Computed values

According to r2SCAN, tetragonal AuGeSrZn$_{2}$ (space group I4mm, #107) has a net magnetization of 0.0 μ_B/atom.

According to PBEsol, orthorhombic Al$_{2}$B$_{2}$CrMo (space group Amm2, #38) has a net magnetization of 0.0 μ_B/atom.

At the diffusion Monte Carlo on cohesion (with LDA's fixed nodes, against r2SCAN) level, rhombohedral Ca$_{3}$MgTe$_{4}$ (space group R$\bar{3}$m, #166) shows a diffusion Monte Carlo correction to the cohesive energy of 0.04 eV/atom.

At the r2SCAN+rVV10 level, the (110) surface of TmPd2Sn (space group Fm-3m) shows an E$_{vac}$ − E$_{F}$ of 3.8 eV.

At the r2SCAN level, Zr5ZnSn3 (space group P63/mcm) shows a theoretical band gap of 0.0 eV.

At the r2SCAN level, monoclinic barium trimolybdate (BaMo$_{3}$O$_{10}$) (space group P2$_{1}$/c, #14) shows a ΔE$_{f}$ of -2.4 eV/atom.

At the r2SCAN level, AlSb2Se2Cl4 (space group #2) shows a compression modulus of 10 GPa.

According to r2SCAN, Ba5Y3S8 (space group R-3m) has a net magnetization of 0.0 μ_B/atom.

At the r2SCAN level, hexagonal lithium oxychloride (Li$_{3}$OCl) (space group P6$_{3}$/mmc, #194) shows a theoretical band gap of 2.2 eV.

According to r2SCAN, an omega-phase zirconium(30$\bar{3}$1) slab has an E$_{vac}$ − E$_{F}$ of 3.2 eV. As measured, Zr (phase not stated) has a work function of 4.13 eV (Richardson plot, A = 330 A/cm2/K2, thermionic emission).

According to r2SCAN, liberite (lithium beryllium silicate) has a shear modulus of 79 GPa and a Young's modulus of 193 GPa.

According to r2SCAN+U, triclinic Fe$_{6}$O$_{15}$Ti$_{4}$ (space group P$\bar{1}$, #2) has a mass density of 4.85 g/cm³ and a ΔE vs. competing phases of 13 meV per atom.

At the r2SCAN+U level, MnSn(BO3)2 (space group R-3) shows a theoretical band gap of 3.1 eV.

According to the RPA on formation and cohesion (on r2SCAN's orbitals), monoclinic CaF$_{8}$Sb$_{2}$ (space group C2, #5) has an E$_{f}$ (RPA) of -2.80 eV/atom and an atomisation energy per atom within the random phase approximation (RPA) of 3.96 eV/atom.

At the derived from DFT (r2SCAN) level, monoclinic Ag$_{2}$CdSeSiTe$_{3}$ (space group Cm, #8) shows a band gap of the r2SCAN starting point for G0W0 of 0.71 eV.

At the r2SCAN level, tetragonal Ga$_{5}$Mn$_{2}$ (space group P4/mbm, #127) shows a volume of 15 Å³ per atom. Experimentally, Ga5Mn2 (P4/mbm) has a volume of 15.19 Å³/atom (293 K, diffraction).

At the r2SCAN+U level, an orthorhombic bismuth ferrite(010) slab shows a γ$_{surf}$ of 0.9 J m-2.

According to derived from the RPA on the volume (on r2SCAN's orbitals), rhombohedral B$_{3}$Ba$_{3}$InO$_{9}$ (space group R$\bar{3}$, #148) has a RPA mass density of 5.31 g/cm³.

At the HSE06 level, trigonal BrCl$_{2}$K$_{3}$ (space group P$\bar{3}$m1, #164) shows a theoretical smallest direct gap of 5.80 eV.

At the r2SCAN level, trigonal C$_{3}$Hf$_{2}$Ti (space group P$\bar{3}$m1, #164) shows a ΔE$_{f}$ of -1.0 eV/atom.

At the r2SCAN level, β-HfMo2O8 (space group C2/c) shows a shear modulus of 48 GPa and a Young's modulus of 126 GPa.

According to the RPA on a reaction (on r2SCAN's orbitals), SrCo2Ge2 (space group I4/mmm) has an energy released on reaction with solid S (RPA) of 3.84 eV per S atom.

At the r2SCAN level, monoclinic AlNb$_{3}$O$_{9}$ (space group C2/c, #15) shows a compression modulus of 21 GPa.

According to PBEsol+DMFT at 600 K with a fixed double counting, paramagnetic, Cs2AgNbTe4 (space group Fddd) has a DMFT gap in the paramagnetic phase of 1.3 eV, an equal-time local moment from DMFT of 1.715 μ_B and a long-time local moment from DMFT of 0.00 μ_B.